r2SCAN+D3(BJ) gives FrHgLiSeTe (C222₁) (remark: doubtful: it includes the strain energy of another functional's geometry) a formation energy of -0.96 eV/atom.
Experimentally, AgBiBr6Cs2 (Fm-3m) at ambient pressure has a highest zone-centre phonon of 175 cm⁻¹ (single crystal, Raman spectroscopy at 532 nm). DFT-PBEsol predicts that elpasolite AgBiBr₆Cs₂ (6 GPa) (remark: without LO-TO splitting) has a highest phonon wavenumber at q = 0 (without LO–TO splitting) of 230 cm⁻¹.
DFT-PBEsol gives Br₅ClCs₂Li₄ (I4̄2m) a Hill shear modulus of 8.72 GPa, a Young's modulus E in the Hill approximation of 22.77 GPa, a highest Γ-point phonon frequency of the simulation cell of 377.1 cm⁻¹, an E_mix (ref. CsLi₂Br₃ and CsLi₂Cl₃, both P4̄m2) of -4.270 meV per atom, a ν_H of 0.306 and an isotropic aggregate V_P of 2.949 km/s.
HISS gives AlGa3N3As (Cm) an average volume per atom of 13.4 Å3/atom.
DFT-r2SCAN predicts that CuGaSTe (I2₁2₁2₁) (with the lattice vectors of CuAlSTe) (remark: doubtful) has an orientationally averaged electronic relative permittivity ε_r,∞ of 9.725 and an orientationally averaged refractive index in the long-wavelength limit of 3.119.
DFT (LDA) predicts that AlBP₂ (P4̄m2) has a calculated band gap E_g of 0.48 eV.
r2SCAN+D3(BJ) predicts that BiSbOS2 (P4/nmm) has a formation energy of -0.77 eV/atom.
DFT-r2SCAN gives Br₄CdCl₂IrRb (C2) (under biaxial strain of +2.4% in the (100) plane) an average volume per atom of 33.7 Å3/atom.
DD-r2SCANH predicts that CsIrTe₂ (R3̄m) (+2.25% strain applied along the [0001] axis) has a calculated band gap E_g of 1.60 eV.
DFT-PBEsol gives BaPt₃ (R3̄m) a ρ(300 K) of 14.5 μΩ·cm.
MACE-MPA-0+D3(BJ) (machine-learned potential) predicts that O1-NiO₂ (strained +3% in shear between [112̄0] and [0001]) (remark: doubtful: it relaxed to a cell whose proportions differ from the given one's by over 8%; without LO-TO splitting) has a highest phonon wavenumber at q = 0 (without LO–TO splitting) of 607 cm⁻¹.
Experimentally, unstrained AsGa (F-43m) has a highest zone-centre phonon of 269 cm⁻¹ (far-infrared ellipsometry). DFT-PBEsol predicts that SC16 AsGa (under biaxial strain of +0.75% in the (111) plane) (remark: without LO-TO splitting) has a highest phonon wavenumber at q = 0 (without LO–TO splitting) of 245 cm⁻¹.